Q: What does r2SCAN+D3(BJ)-ATM give for Pd3Rh in Pm-3m, No. 221 (at the lattice parameters of Pd3Ag)?
A: The calculated VBM–CBM gap is 0.00 eV.

Task: estimate the DFT (LDA) result for ZnIn2GeO6 in R-3 (on the lattice of ZnIn2SiO6).
Answer: calculated VBM–CBM gap 1.54 eV

Q: What does CAM-B3LYP give for Sn4TiS4Se6 in P3m1, No. 156 (external pressure of 4 GPa)?
A: The calculated VBM–CBM gap is 3.13 eV.

Q: What does r2SCAN+rVV10 give for BaPdSb in P-6m2, No. 187 (at the lattice parameters of BaPdAs)?
A: The calculated VBM–CBM gap is 0.00 eV.

Q: What does hybrid DFT (HSE06) give for Mg2Cu3Si in R-3m, No. 166?
A: The calculated VBM–CBM gap is 0.00 eV.

Task: estimate the hybrid DFT (HSE06) result for MoRu3Si4 in R3, No. 146.
Answer: calculated VBM–CBM gap 0.00 eV

Q: What does hybrid DFT (HSE06) give for NbNi6Ga in P4/mmm, No. 123?
A: The calculated VBM–CBM gap is 0.00 eV.

Task: estimate the hybrid DFT (HSE06) result for CsPbCO3F in P-6m2.
Answer: calculated VBM–CBM gap 4.72 eV
Experiment gives it an optical gap of 4.15 eV (at an unstated temperature, by UV-visible diffuse reflectance).

Task: estimate the hybrid DFT (HSE06) result for GeNbSi2C3Sn in Cm, No. 8.
Answer: calculated VBM–CBM gap 0.00 eV

Q: What does hybrid DFT (HSE06) give for Zr3Cu4Ga2 in P-62m, No. 189?
A: The calculated VBM–CBM gap is 0.00 eV.

Q: What does HSE12 give for C11b Cr2Al in I4/mmm?
A: The calculated VBM–CBM gap is 0.00 eV.

Task: estimate the RS-DDH result for Ag2AsPN4 in I-4, No. 82.
Answer: calculated VBM–CBM gap 2.74 eV

Q: What does GW (G₀W₀@HSE06) give for AgCu2PS4 in Pmn21 (+1.6% uniaxial strain along [010])?
A: The calculated VBM–CBM gap is 2.47 eV.

Task: estimate the r2SCAN+D3(BJ)-ATM result for ordered GaAs0.8Sb0.2 in I-4m2, No. 119.
Answer: calculated VBM–CBM gap 0.66 eV

Q: What does HSEsol give for Rh2CuAl3 in P4/mmm, No. 123?
A: The calculated VBM–CBM gap is 0.00 eV.

Task: estimate the DFT (LDA) result for CaZnTe2 in P-31m.
Answer: calculated VBM–CBM gap 0.00 eV

Q: What does hybrid DFT (HSE06) give for MgCN2 in I-42d?
A: The calculated VBM–CBM gap is 5.46 eV.

Task: estimate the GW (G₀W₀@HSE06) result for KTlSe3 in Cmc2_1, No. 36.
Answer: calculated VBM–CBM gap 1.61 eV

Q: What does r2SCAN+SOC give for TaAu5 in C2/m, No. 12 (external pressure of 12 GPa)?
A: The calculated VBM–CBM gap is 0.00 eV.

Task: estimate the r2SCAN0 result for Cd3SSeTe in Imm2, No. 44 (at the lattice parameters of Hg3SSeTe).
Answer: calculated VBM–CBM gap 2.24 eV

Task: estimate the hybrid DFT (HSE06) result for Na3Tl2Br5 in C2/m, No. 12.
Answer: calculated VBM–CBM gap 4.34 eV

Task: estimate the DD-r2SCANH result for Lu3O4Br in P4/mmm, No. 123.
Answer: calculated VBM–CBM gap 3.39 eV

Task: estimate the HSE12 result for Rb2HgF5 in P4/mmm, No. 123.
Answer: calculated VBM–CBM gap 0.00 eV

Task: estimate the DFT (PBEsol) result for NbCrMo in Imma, No. 74.
Answer: calculated VBM–CBM gap 0.00 eV

Q: What does DD-RSH-CAM give for ordered ZnS0.5Se0.5 in P3m1, No. 156 (+1% (0001) biaxial strain)?
A: The calculated VBM–CBM gap is 3.12 eV.

Task: estimate the PBEsol+SOC result for Ru2NiPtO8 in Immm, No. 71.
Answer: calculated VBM–CBM gap 0.00 eV

Task: estimate the DFT (PBEsol) result for AlGaSe5 in I-4, No. 82.
Answer: calculated VBM–CBM gap 1.61 eV

Task: estimate the TASK result for CsAuF6 in R-3, No. 148.
Answer: calculated VBM–CBM gap 2.98 eV

Q: What does r2SCAN+SOC give for HfV3CN2 in Imm2, No. 44?
A: The calculated VBM–CBM gap is 0.00 eV.

Q: What does HISS give for Nb4InGaC2 in P-6m2, No. 187?
A: The calculated VBM–CBM gap is 0.00 eV.

Task: estimate the DFT (PBEsol) result for ScKTe2 in P-3m1, No. 164 (at the lattice parameters of ScAgTe2).
Answer: calculated VBM–CBM gap 0.28 eV

Task: estimate the vdW-DF3-opt1 result for ZrTiC in C2/m, No. 12.
Answer: calculated VBM–CBM gap 0.00 eV